Simulation summary

Formula; Symmetry; Theory; Result; lab value
orthorhombic MnCoB2; Pmn2_1, no. 31; r2SCAN; "Co quadrupolar coupling magnitude 30.8 MHz; Co NQR frequency ν_NQR (highest line) 6.45 MHz"; -
K4PbO4; P-1; r2SCAN; volume 20.8 Å³/atom; volume = 20.79 Å³/atom (diffraction)
Ba3As2; R-3c; r2SCAN+rVV10; "As quadrupolar coupling magnitude 13.7 MHz; As NQR frequency ν_NQR (highest line) 6.83 MHz"; -
monoclinic BaAgScS3; P2_1/m, no. 11; r2SCAN; "bulk-to-shear modulus ratio 1.95; vl 4.49 km s⁻¹; shear-wave speed cs 2.48 km s⁻¹; mean sound velocity vm 2.76 km s⁻¹; Debye temperature 288 K; glass limit of κ_lat 0.64 W m-1 K-1"; -
hexagonal Hf6RhAl2; P-62m, no. 189; r2SCAN; "CIE 1976 lightness 76; CIE a* -1; b* coordinate in CIELAB colour space 0.00; C* (CIELAB color) 1"; -
trigonal Li3PuAs2; P-3m1, no. 164; r2SCAN; "closest Li–As contact distance 2.57 angstrom; distance between nearest lithium atoms 2.66 angstrom; closest Pu–As contact distance 3.02 angstrom"; -
Ni9Cu2Zn; P4/mmm; r2SCAN; "real part of the dielectric function at 633 nm -11; absorptive part ε2 of the complex permittivity for 633 nm light 17"; -
hexagonal HfZn3; P6_3/mmc, no. 194; r2SCAN; "average Bader volume per Hf atom 14.9 Å³; average Bader volume per Zn atom 15.9 Å³"; -
Pt2AuZn5; I4/mmm; r2SCAN; "unscreened Drude plasma energy 7.66 eV; minimum Drude plasma frequency over polarization directions 6.87 eV; first (lowest) plasmon energy 12.56 eV; plasmonic figure of merit −ε′/ε″ at 633 nm 1.9; fraction of incident sunlight absorbed by an opaque specimen 23 %; fraction of daylight transmitted by a 10-nm-thick film 39 %"; -
orthorhombic Y3Cu3Zn8; Immm, no. 71; r2SCAN; "avg. Bader charge (Y) 1.64 e; avg. Bader charge (Cu) -0.38 e; avg. Bader charge (Zn) -0.47 e"; -
tetragonal LaNi4Zn8; I4/mmm, no. 139; r2SCAN; "5d-projected local density of states at the Fermi level per eV per lanthanum atom 1.50; 4f-projected local density of states at the Fermi level per eV per lanthanum atom 0.076; 3d-projected local density of states at the Fermi level per eV per nickel atom 0.67; 3d-projected local density of states at the Fermi level per eV per zinc atom 0.016"; -
tetragonal LuBi2O4I; P4/mmm, no. 123; r2SCAN; effective mass of electrons 0.24 m_e; -
K2HgGeBr6; R3; r2SCAN+rVV10; "EFG Vzz (Ge) 0.46 ×10²¹ V/m²; EFG asymmetry parameter η at the Ge site 0.00; Ge quadrupolar coupling magnitude 2.16 MHz; Ge NQR frequency ν_NQR (highest line) 0.360 MHz"; -
Y2Rh5AgGe2; P4/mbm; r2SCAN; "closest Rh–Ge contact distance 2.45 angstrom; closest Y–Ge contact distance 2.77 angstrom; closest Rh–Ag contact distance 2.80 angstrom"; -
monoclinic C16H13BrOS; Cc, no. 9; r2SCAN+rVV10; theoretical band-gap energy 1.86 eV; -
tetragonal La8Bi5Te; I-4, no. 82; r2SCAN+rVV10; "ρλ along the worst axis 43.6 ×10⁻¹⁶ Ω m²; spin polarization of the current -9 %"; -
Pd8CuZn2; C2/m; r2SCAN; volume 14.3 Å³/atom; -
ZrMn2Ni9; P4/mmm; r2SCAN; total magnetic moment per atom 0.94 μB/atom; -
orthorhombic Rb3AlP2; Ibam, no. 72; r2SCAN+rVV10; "average Bader volume per Rb atom 30.5 Å³; average Bader volume per Al atom 7.1 Å³; average Bader volume per P atom 44.1 Å³"; -
rhombohedral MnHf3Te8; R-3m, no. 166; r2SCAN+rVV10; DOS(EF) 0.30 per eV per atom; -
full-Heusler Mn2TiAl; -; r2SCAN; "magnetic moment at the Mn site 2.39 Bohr magnetons; magnetic moment at the Ti site -1.01 Bohr magnetons; magnetic moment at the Al site -0.10 Bohr magnetons"; -
tetragonal FrPuO4; P4/mmm, no. 123; r2SCAN; energy separation to the next valence band of the same spin 0.20 eV; -
tetragonal Pd2Be; I4/mmm, no. 139; r2SCAN; "stiffness coefficient c11 333 GPa; stiffness coefficient c12 98.0 GPa; stiffness coefficient c13 127 GPa; stiffness coefficient c33 274 GPa; stiffness coefficient c44 67.6 GPa; stiffness coefficient c66 40.2 GPa"; -
rhombohedral Cs3Er2Br9; R-3c, no. 167; r2SCAN+rVV10; "EFG Vzz (Cs) -1.45 ×10²¹ V/m²; EFG asymmetry parameter η at the Cs site 0.47; Cs quadrupolar coupling magnitude 0.121 MHz; Cs NQR frequency ν_NQR (highest line) 0.025 MHz"; -
monoclinic Ca2Pt2Al3Sn; Cm, no. 8; r2SCAN; "average Bader volume per Ca atom 13.9 Å³; average Bader volume per Pt atom 35.1 Å³; average Bader volume per Al atom 12.9 Å³; average Bader volume per Sn atom 26.8 Å³"; -
tetragonal Ba3Cu2; P4/mbm, no. 127; r2SCAN; "CIE 1976 lightness 79; CIE a* -6; b* coordinate in CIELAB colour space 10; C* (CIELAB color) 11"; -
cubic Mg16InAl12; I-43m, no. 217; r2SCAN; "CIE 1976 lightness 94; CIE a* 0.00; b* coordinate in CIELAB colour space 0.00; C* (CIELAB color) 0.00"; -
monoclinic FeCoPd3; P2_1/m, no. 11; r2SCAN; DOS(EF) 0.60 per eV per atom; -
tetragonal Gd2MgGe2; P4/mbm, no. 127; r2SCAN; "Gd 5d orbital occupancy per atom 2.3; DOS-weighted average of E − EF over occupied Gd 5d states -2.12 eV; Gd 4f orbital occupancy per atom 7.0; DOS-weighted average of E − EF over occupied Gd 4f states -5.38 eV; Ge 4s orbital occupancy per atom 1.4; DOS-weighted average of E − EF over occupied Ge 4s states -8.65 eV"; -
orthorhombic Fr2LiPS4; Fddd, no. 70; r2SCAN+rVV10; volume 30.4 Å³/atom; -
tetragonal HfRh8; I4/mmm, no. 139; r2SCAN; "electronic density of states N(EF) with SO coupling 1.11 per eV per atom; spin-orbit-corrected cohesive energy E_coh 5.63 eV/atom"; -
tetragonal Ta2FeB2; P4/mbm, no. 127; r2SCAN; "electronic density of states N(EF) with SO coupling 0.32 per eV per atom; spin-orbit-corrected cohesive energy E_coh 7.12 eV/atom"; -